Calculated properties

At the G0W0 with spin-orbit coupling level, PbSb2O6-type SrSb2O6 [P-31m] shows a theoretical band-gap energy of 5.7 eV. In experiments on it, the band gap is 5.0 eV (powder, optical). At the hybrid DFT (HSE06) level, BeF2 (beryllium fluoride) [Cm, monoclinic] shows a theoretical band-gap energy of 10.3 eV.